Computed values

Q: What does DFT-LDA give for CaF2-type PtAl2?
A: The lowest optical phonon at the zone centre (negative if imaginary) is 242.2 cm⁻¹.

Q: What does HISS give for trigonal GeSb4Te7 (+2.4% axial strain along [1-100] at fixed cross-section)?
A: The calculated smallest direct gap is 0.582 eV.

Task: estimate the HSE06 hybrid DFT result for Fe1 S1 (P63/mmc).
Answer: volume 13.1 Å³/atom
When Fe1 S1 (P-62c) is measured, the volume is 15.10 Å³/atom (diffraction).

Task: estimate the GFN1-xTB (tight binding) result for anatase TiO2 (I41/amd) (+0.8% isotropic strain within the (001) plane).
Answer: calculated smallest direct gap 1.756 eV
In the lab, unstrained TiO2 (anatase, I41/amd) shows a smallest direct gap of 3.98 eV (experiment quoted from earlier work).